Relaxed structures from a DFT study of Au on Ge's site in GeO2 (P42/mnm)

They can include metastable forms and reference structures, such as a clean host or a free molecule. Learned potentials proposed many of the starting structures, and made any amorphous part.

A periodic cell (AuGe31O64, charge -2, net moment 1 μB), relaxed in HSE06 with forces of up to 0.23 eV/Å left:
96
Lattice="0 8.8233 -5.7402 8.8233 0 -5.7402 -8.8233 0 -5.7402" pbc="T T T"
O 0.913 7.91 -15.586
O -1.372 7.444 -14.342
O 0.859 3.568 -12.928
O -0.854 5.26 -12.91
Ge -2.197 6.617 -12.917
Ge 2.218 6.607 -12.919
O -3.554 7.96 -12.909
O 0.86 7.964 -12.891
O 5.255 7.965 -12.928
O -1.337 3.04 -11.479
Ge 0.004 4.393 -11.482
O 1.365 5.747 -11.486
O -3.054 5.759 -11.483
O -5.777 7.479 -11.486
O -1.351 7.465 -11.482
O 3.077 7.462 -11.487
Ge -4.422 8.819 -11.483
Ge 0.005 8.82 -11.483
Ge 4.433 8.821 -11.482
O -3.554 3.555 -10.056
O -5.264 5.267 -10.058
O -0.853 5.262 -10.056
Ge 2.223 6.602 -10.054
O -3.556 7.96 -10.056
O 0.866 7.958 -10.089
Ge -2.194 2.197 -10.016
Ge 2.257 2.249 -10.043
O 5.276 3.548 -10.025
O 0.855 3.564 -10.038
O 3.565 5.262 -10.029
Ge -6.629 6.63 -10.033
Ge -2.198 6.617 -10.048
Ge 6.576 6.568 -10.043
O 5.26 7.969 -10.038
O -0.935 0.943 -9.789
Ge -0.005 0.007 -8.582
O -3.118 1.387 -8.58
O 1.384 1.372 -8.601
O 5.729 1.371 -8.63
O -5.745 3.074 -8.628
O -1.387 3.123 -8.579
O 3.082 3.072 -8.597
O 7.453 3.098 -8.63
Ge -4.41 4.411 -8.616
Ge 0.005 4.409 -8.612
Ge 4.42 4.405 -8.609
O -7.443 5.718 -8.594
O -3.071 5.745 -8.627
O 1.398 5.694 -8.645
O 5.755 5.742 -8.597
O -5.718 7.446 -8.595
O -1.374 7.445 -8.623
O 3.129 7.429 -8.645
Ge -4.406 8.82 -8.612
Ge 0.015 8.81 -8.642
Ge 4.417 8.82 -8.612
O 0.946 7.874 -7.437
O -5.25 0.848 -7.187
O 3.567 0.857 -7.169
Ge -6.565 2.248 -7.181
Ge -2.213 2.215 -7.171
Ge 2.208 2.199 -7.176
Ge 6.639 2.186 -7.191
O 5.275 3.549 -7.166
O -3.554 3.554 -7.196
O 0.863 3.554 -7.169
O -5.265 5.268 -7.199
O -0.844 5.253 -7.186
O 3.565 5.262 -7.169
Ge -2.246 6.567 -7.182
Ge 2.205 6.62 -7.208
O -0.856 0.859 -7.135
O 5.788 1.338 -5.738
O -3.066 1.355 -5.739
O 1.361 1.352 -5.742
O -7.284 1.529 -5.742
O -5.677 3.14 -5.742
O -1.354 3.069 -5.739
O 3.066 3.058 -5.742
Ge -4.406 4.408 -5.742
Ge 0.007 4.423 -5.743
Ge 4.417 4.408 -5.742
O -3.136 5.676 -5.742
O 1.348 5.777 -5.746
O -1.53 7.289 -5.742
Au 0.006 8.819 -5.742
O -5.245 0.852 -4.297
O -0.85 0.853 -4.334
O 3.564 0.856 -4.316
Ge -2.207 2.209 -4.307
Ge 2.208 2.199 -4.309
O 0.864 3.557 -4.315
O -0.849 5.248 -4.297
O 1.382 1.373 -2.883
Ge 0.005 4.408 -2.872
O -0.903 0.907 -1.639

A periodic cell (AuGe31O64, charge +1), relaxed in DD-RSH-CAM with forces of up to 0.30 eV/Å left:
96
Lattice="0 8.8233 -5.7402 8.8233 0 -5.7402 -8.8233 0 -5.7402" pbc="T T T"
O 0.86 7.964 -15.703
O -1.362 7.467 -14.337
O 0.853 3.559 -12.918
O -0.853 5.259 -12.911
Ge -2.209 6.62 -12.905
Ge 2.21 6.614 -12.91
O -3.57 7.976 -12.911
O 0.852 7.972 -12.896
O 5.265 7.971 -12.918
Au -0.002 0.002 -11.475
O 1.373 1.379 -11.48
O -1.349 3.042 -11.479
O 3.044 3.05 -11.479
Ge -4.414 4.415 -11.479
Ge 0.004 4.414 -11.479
Ge 4.409 4.415 -11.479
O -3.062 5.767 -11.479
O 1.358 5.764 -11.479
O 5.774 5.78 -11.479
O -5.787 7.48 -11.479
O -1.359 7.47 -11.48
O 3.06 7.466 -11.479
O 7.445 7.451 -11.48
Ge 4.41 8.82 -11.479
Ge -2.209 6.62 -10.053
O 0.853 7.971 -10.062
O -0.865 0.865 -9.964
Ge -2.243 2.244 -10.042
Ge 2.223 2.229 -10.012
O -3.569 3.57 -10.046
O 0.853 3.558 -10.041
O 5.256 3.568 -10.047
O -5.259 5.26 -10.047
O -0.853 5.259 -10.047
O 3.562 5.262 -10.047
Ge -6.585 6.586 -10.042
Ge 2.21 6.614 -10.048
Ge 6.595 6.6 -10.012
O -3.57 7.976 -10.047
O 5.265 7.971 -10.041
Ge -4.414 0.003 -8.609
Ge 4.409 0.003 -8.609
O -3.061 1.365 -8.608
O 1.357 1.362 -8.596
O 5.762 1.365 -8.61
O -5.761 3.068 -8.623
O -1.365 3.062 -8.608
O 3.063 3.068 -8.595
O 7.46 3.061 -8.61
Ge -4.414 4.415 -8.604
Ge -0.003 4.415 -8.609
Ge 4.409 4.415 -8.614
Ge 8.821 4.415 -8.609
O -7.465 5.768 -8.608
O -3.068 5.761 -8.623
O 1.359 5.768 -8.61
O 5.755 5.761 -8.595
O -5.767 7.465 -8.608
O -1.362 7.467 -8.621
O 3.056 7.465 -8.61
Ge -0.002 0.003 -8.545
O 0.858 7.965 -7.255
O -5.27 0.859 -7.178
O -0.857 0.857 -7.156
O 3.565 0.853 -7.171
Ge -6.599 2.23 -7.206
Ge -2.215 2.215 -7.17
Ge 2.204 2.209 -7.165
Ge 6.581 2.243 -7.176
O -3.567 3.567 -7.171
O 0.848 3.57 -7.171
O 5.255 3.569 -7.172
O -5.262 5.262 -7.171
O -0.858 5.271 -7.178
O 3.564 5.26 -7.172
Ge -2.229 6.6 -7.206
Ge 2.237 6.586 -7.176
Ge -4.415 0.01 -5.739
Ge -0.003 0.003 -5.738
O 5.782 1.349 -5.739
O -3.065 1.363 -5.739
O 1.353 1.359 -5.739
O -1.363 3.065 -5.739
O 3.057 3.063 -5.739
Ge -0.009 4.415 -5.739
O 1.344 5.787 -5.739
O -5.27 0.859 -4.301
O -0.858 0.858 -4.322
O 3.565 0.853 -4.307
Ge -2.215 2.216 -4.308
Ge 2.203 2.209 -4.313
O 0.848 3.57 -4.307
O -0.859 5.271 -4.301
Ge -0.003 0.003 -2.936
O 1.356 1.362 -2.881
O -0.864 0.864 -1.514

A periodic cell (AuGe31O64, net moment 1 μB), relaxed in DD-RSH-CAM:
96
Lattice="0 8.8233 -5.7402 8.8233 0 -5.7402 -8.8233 0 -5.7402" pbc="T T T"
O 0.86 7.971 -15.684
Ge -4.403 8.822 -14.35
O -1.357 7.455 -14.334
O 0.864 3.558 -12.921
O -0.845 5.252 -12.912
Ge -2.2 6.615 -12.909
Ge 2.216 6.615 -12.919
O -3.558 7.972 -12.909
O 0.855 7.975 -12.903
O 5.272 7.967 -12.921
O -1.337 3.035 -11.474
Ge -4.403 4.411 -11.48
Ge 0.01 4.403 -11.481
O -3.052 5.762 -11.48
O 1.37 5.755 -11.49
O -5.779 7.476 -11.486
O -1.351 7.463 -11.48
O 3.075 7.46 -11.49
Au -8.815 8.822 -11.481
Ge 0.008 8.822 -11.48
Ge 4.428 8.821 -11.481
O -0.842 5.256 -10.051
O 3.579 5.252 -10.054
Ge -2.199 6.614 -10.051
Ge 2.229 6.602 -10.061
O 0.871 7.959 -10.088
Ge -2.216 2.223 -10.013
Ge 2.23 2.224 -10.025
O 0.853 3.548 -10.044
O -3.557 3.564 -10.047
O 5.273 3.558 -10.041
O -5.255 5.262 -10.05
Ge -6.598 6.605 -10.049
Ge 6.606 6.6 -10.025
O -3.562 7.968 -10.048
O 5.283 7.977 -10.044
O -0.918 0.926 -9.837
Ge 0.034 8.797 -8.67
O -3.096 1.387 -8.578
O 1.376 1.364 -8.593
O -5.748 3.065 -8.62
O -1.38 3.103 -8.578
O 3.074 3.065 -8.601
Ge -8.815 4.41 -8.61
Ge -4.407 4.414 -8.607
Ge 0.008 4.41 -8.61
Ge 4.424 4.407 -8.613
O 1.397 5.718 -8.642
O -7.458 5.764 -8.611
O -3.058 5.756 -8.62
O 5.765 5.756 -8.601
O 3.112 7.434 -8.642
O -5.757 7.464 -8.611
O -1.359 7.457 -8.627
Ge -4.403 8.822 -8.61
Ge -0.017 0.024 -8.55
O 0.935 7.895 -7.384
O -5.266 0.844 -7.177
O 3.578 0.853 -7.172
Ge -6.59 2.22 -7.195
Ge -2.212 2.219 -7.159
Ge 2.215 2.207 -7.169
Ge 6.615 2.216 -7.171
O -3.562 3.569 -7.167
O 0.859 3.565 -7.169
O 5.272 3.559 -7.17
O -5.256 5.263 -7.179
O -0.837 5.273 -7.177
O 3.574 5.256 -7.173
Ge -2.213 6.597 -7.195
Ge 2.232 6.598 -7.207
O -0.855 0.862 -7.132
Ge -4.411 0 -5.74
O 5.795 1.344 -5.734
O -7.415 1.399 -5.74
O -3.059 1.361 -5.73
O 1.368 1.358 -5.74
O -5.752 3.062 -5.74
O -1.353 3.066 -5.73
O 3.069 3.059 -5.74
Ge -4.403 4.41 -5.74
Ge 0.007 4.418 -5.74
O -3.055 5.759 -5.74
O 1.354 5.786 -5.746
O -1.391 7.422 -5.74
O -0.839 0.846 -4.317
O 3.574 0.849 -4.311
O -5.256 0.854 -4.3
Ge -2.199 2.206 -4.301
Ge 2.216 2.206 -4.311
O 0.862 3.569 -4.308
O -0.847 5.263 -4.3
O -3.05 1.357 -2.869
O 1.374 1.366 -2.887
O -1.349 3.057 -2.869
O -0.844 0.851 -1.536

A periodic cell (AuGe31O64, charge -1, net moment 2 μB), relaxed in DD-RSH-CAM:
96
Lattice="0 8.8233 -5.7402 8.8233 0 -5.7402 -8.8233 0 -5.7402" pbc="T T T"
O 0.917 7.913 -15.586
Ge -4.403 8.822 -14.35
O -1.367 7.447 -14.335
Ge 0.008 8.822 -14.304
O 0.858 3.562 -12.921
O -0.846 5.255 -12.909
Ge -2.198 6.616 -12.912
Ge 2.223 6.607 -12.91
O -3.559 7.967 -12.909
O 0.862 7.968 -12.883
O 5.268 7.972 -12.921
O -1.335 3.034 -11.48
Ge -4.403 4.411 -11.48
Ge 0.007 4.399 -11.48
O -3.051 5.762 -11.48
O 1.37 5.755 -11.48
O -5.78 7.479 -11.48
O -1.352 7.462 -11.48
O 3.076 7.46 -11.481
Au -8.815 8.822 -11.479
Ge -4.415 8.821 -11.48
Ge 0.008 8.822 -11.48
O -3.552 3.558 -10.051
O -5.255 5.263 -10.051
O -0.846 5.255 -10.051
Ge 2.223 6.607 -10.05
O -3.559 7.967 -10.051
O 0.863 7.968 -10.077
Ge -2.194 2.201 -10.024
Ge 2.244 2.234 -10.037
O 0.858 3.562 -10.039
O 5.269 3.561 -10.039
O 3.571 5.26 -10.039
Ge -6.613 6.62 -10.024
Ge -2.198 6.616 -10.048
Ge 6.596 6.586 -10.037
O 5.268 7.972 -10.039
O -0.9 0.908 -9.846
Ge 0.008 8.822 -8.657
O -3.086 1.377 -8.588
O 1.384 1.374 -8.595
O 5.737 1.377 -8.633
O -5.746 3.068 -8.62
O -1.37 3.094 -8.587
O 3.078 3.068 -8.601
O 7.453 3.093 -8.633
Ge -8.815 4.41 -8.61
Ge -4.403 4.41 -8.611
Ge 0.008 4.41 -8.61
Ge 4.42 4.41 -8.61
O -7.437 5.727 -8.587
O 1.387 5.728 -8.633
O -3.061 5.752 -8.62
O 5.762 5.753 -8.601
O -5.72 7.444 -8.587
O -1.367 7.447 -8.625
O 3.103 7.444 -8.633
Ge -4.403 8.822 -8.61
O 0.916 7.914 -7.375
O -5.251 0.849 -7.181
O 3.575 0.854 -7.169
Ge -6.579 2.235 -7.183
Ge -2.207 2.213 -7.17
Ge 2.215 2.205 -7.172
Ge 6.629 2.201 -7.196
O -3.554 3.561 -7.181
O 0.863 3.566 -7.169
O 5.272 3.558 -7.169
O -5.253 5.26 -7.181
O -0.842 5.259 -7.181
O 3.568 5.263 -7.17
Ge -2.228 6.586 -7.183
Ge 2.211 6.62 -7.197
O -0.846 0.853 -7.143
Ge 4.432 0 -5.74
O 5.796 1.342 -5.74
O -3.059 1.36 -5.74
O 1.369 1.359 -5.74
O -7.35 1.464 -5.74
O -5.713 3.101 -5.74
O -1.353 3.066 -5.74
O 3.068 3.059 -5.74
Ge -4.403 4.41 -5.74
Ge 0.009 4.422 -5.74
O -3.094 5.72 -5.74
O 1.352 5.787 -5.74
O -1.457 7.357 -5.74
O -5.251 0.849 -4.299
O -0.846 0.853 -4.338
O 3.575 0.854 -4.311
Ge -2.207 2.214 -4.31
Ge 2.215 2.205 -4.308
O 0.863 3.566 -4.311
O -0.842 5.258 -4.299
O 1.383 1.374 -2.885
O -0.9 0.907 -1.635

A periodic cell (AuGe31O64, charge -2, net moment 1 μB), relaxed in DD-RSH-CAM with forces of up to 0.12 eV/Å left:
96
Lattice="0 8.8233 -5.7402 8.8233 0 -5.7402 -8.8233 0 -5.7402" pbc="T T T"
O 0.914 7.909 -15.577
O -1.378 7.438 -14.343
O 0.857 3.574 -12.928
O -0.852 5.255 -12.91
Ge -2.198 6.617 -12.917
Ge 2.219 6.606 -12.918
O -3.558 7.962 -12.909
O 0.857 7.967 -12.888
O 5.25 7.967 -12.928
O -1.337 3.034 -11.48
Ge 0.004 4.394 -11.482
O -3.052 5.762 -11.483
O 1.367 5.752 -11.486
O -5.782 7.479 -11.485
O -1.356 7.46 -11.482
O 3.072 7.459 -11.486
Ge -4.421 8.819 -11.483
Ge 0.005 8.82 -11.483
Ge 4.431 8.821 -11.482
O -3.556 3.556 -10.056
O -5.261 5.264 -10.058
O -0.851 5.257 -10.056
Ge 2.223 6.602 -10.053
O -3.56 7.962 -10.055
O 0.862 7.962 -10.089
Ge -2.19 2.192 -10.017
Ge 2.262 2.255 -10.044
O 0.854 3.571 -10.038
O 5.272 3.552 -10.024
O 3.567 5.26 -10.028
Ge -6.63 6.632 -10.029
Ge -2.198 6.616 -10.048
Ge 6.57 6.562 -10.044
O 5.253 7.97 -10.038
O -0.928 0.935 -9.793
Ge -0.002 0.004 -8.581
O -3.108 1.384 -8.582
O 1.39 1.378 -8.602
O 5.733 1.372 -8.632
O -5.745 3.072 -8.628
O -1.384 3.112 -8.581
O 3.08 3.071 -8.597
O 7.452 3.093 -8.632
Ge -4.409 4.41 -8.617
Ge 0.005 4.409 -8.612
Ge 4.419 4.406 -8.608
O -7.441 5.723 -8.592
O -3.07 5.745 -8.628
O 1.395 5.704 -8.643
O 5.755 5.744 -8.597
O -5.722 7.444 -8.593
O -1.379 7.439 -8.623
O 3.119 7.432 -8.643
Ge -4.406 8.82 -8.612
Ge 0.013 8.812 -8.644
Ge 4.417 8.82 -8.612
O 0.94 7.882 -7.432
O -5.243 0.847 -7.187
O 3.571 0.855 -7.17
Ge -2.213 2.215 -7.172
Ge 2.209 2.2 -7.176
Ge 6.641 2.184 -7.195
Ge -6.56 2.254 -7.181
O -3.556 3.556 -7.197
O 0.862 3.559 -7.169
O 5.271 3.553 -7.167
O -0.843 5.246 -7.186
O -5.262 5.265 -7.201
O 3.566 5.26 -7.169
Ge -2.252 6.561 -7.181
Ge 2.201 6.624 -7.208
O -0.851 0.854 -7.136
O 5.793 1.338 -5.739
O -3.061 1.358 -5.739
O 1.366 1.356 -5.742
O -7.268 1.545 -5.742
O -5.671 3.145 -5.742
O -1.357 3.064 -5.739
O 3.063 3.055 -5.742
Ge -4.406 4.408 -5.742
Ge 0.007 4.422 -5.743
Ge 4.417 4.408 -5.742
O -3.141 5.671 -5.742
O 1.348 5.782 -5.745
O -1.546 7.272 -5.742
Au 0.006 8.819 -5.742
O -5.239 0.85 -4.297
O -0.847 0.85 -4.337
O 3.569 0.854 -4.316
Ge -2.208 2.21 -4.308
Ge 2.209 2.2 -4.309
O 0.862 3.561 -4.315
O -0.847 5.242 -4.297
O 1.388 1.379 -2.882
Ge 0.005 4.408 -2.872
O -0.903 0.907 -1.648

A periodic cell (AuGe31O64, charge -3), relaxed in DD-RSH-CAM with forces of up to 0.13 eV/Å left:
96
Lattice="0 8.8233 -5.7402 8.8233 0 -5.7402 -8.8233 0 -5.7402" pbc="T T T"
O 0.968 7.857 -15.437
O -1.389 7.437 -14.334
O 0.837 3.562 -12.926
O -0.857 5.262 -12.905
Ge -2.206 6.619 -12.915
Ge 2.212 6.611 -12.914
O -3.563 7.968 -12.905
O 0.853 7.971 -12.866
O 5.261 7.987 -12.926
O -1.353 3.044 -11.482
Ge -0.006 4.387 -11.482
O 1.365 5.748 -11.482
O -3.062 5.763 -11.482
O -5.781 7.473 -11.482
O -1.367 7.458 -11.482
O 3.075 7.459 -11.482
Ge -4.438 8.819 -11.482
O -3.562 3.562 -10.055
O -5.262 5.263 -10.055
O -0.857 5.262 -10.058
O -3.563 7.968 -10.058
O 0.853 7.971 -10.098
Ge -2.19 2.191 -10.014
Ge 2.241 2.243 -10.049
O 0.836 3.562 -10.037
O 5.262 3.561 -10.032
O 3.56 5.264 -10.033
Ge -6.634 6.635 -10.013
Ge -2.206 6.619 -10.049
Ge 2.212 6.612 -10.05
Ge 6.581 6.582 -10.049
O 5.261 7.987 -10.037
O -0.966 0.971 -9.698
O 5.675 1.409 -8.653
O 7.414 3.15 -8.653
O 1.408 5.676 -8.653
O 3.148 7.416 -8.653
Ge 0 0.001 -8.595
O -3.148 1.409 -8.57
O 1.388 1.389 -8.593
O -5.751 3.074 -8.619
O 3.072 3.074 -8.604
O -1.41 3.15 -8.57
Ge -4.413 4.413 -8.611
Ge -0.001 4.413 -8.612
Ge 4.411 4.413 -8.613
O -7.415 5.676 -8.57
O -3.073 5.751 -8.619
O 5.75 5.752 -8.604
O -5.675 7.416 -8.57
O -1.389 7.437 -8.63
O 0.967 7.856 -7.526
O -5.262 0.839 -7.186
O 3.562 0.857 -7.165
Ge -6.582 2.243 -7.175
Ge -2.213 2.214 -7.174
Ge 2.205 2.207 -7.175
Ge 6.633 2.191 -7.21
O -3.562 3.561 -7.191
O 0.855 3.563 -7.165
O 5.261 3.562 -7.169
O -5.263 5.264 -7.191
O -0.838 5.263 -7.186
O 3.561 5.263 -7.168
Ge -2.243 6.582 -7.175
Ge 2.189 6.634 -7.21
O -0.854 0.855 -7.126
Ge 0 0.001 -5.742
Ge 4.437 0.006 -5.742
O -3.077 1.366 -5.742
O 1.367 1.368 -5.742
O 5.781 1.353 -5.742
O -7.297 1.527 -5.742
O -5.684 3.141 -5.742
O -1.366 3.077 -5.742
O 3.061 3.062 -5.742
Ge -4.413 4.412 -5.742
Ge 0.005 4.438 -5.742
Ge 4.411 4.413 -5.742
O -3.141 5.683 -5.742
O 1.351 5.782 -5.741
O -1.528 7.297 -5.742
O -0.854 0.855 -4.357
O -5.262 0.839 -4.297
O 3.562 0.857 -4.318
Ge -2.214 2.214 -4.31
Ge 2.205 2.206 -4.308
O 0.855 3.563 -4.318
O -0.838 5.263 -4.297
Ge -4.412 0.001 -2.872
Ge -0.001 0.001 -2.888
Ge 4.411 0.001 -2.872
O 1.387 1.389 -2.89
Ge -0.001 4.413 -2.871
O -0.967 0.97 -1.786
Au -0.002 -0.001 -0.002
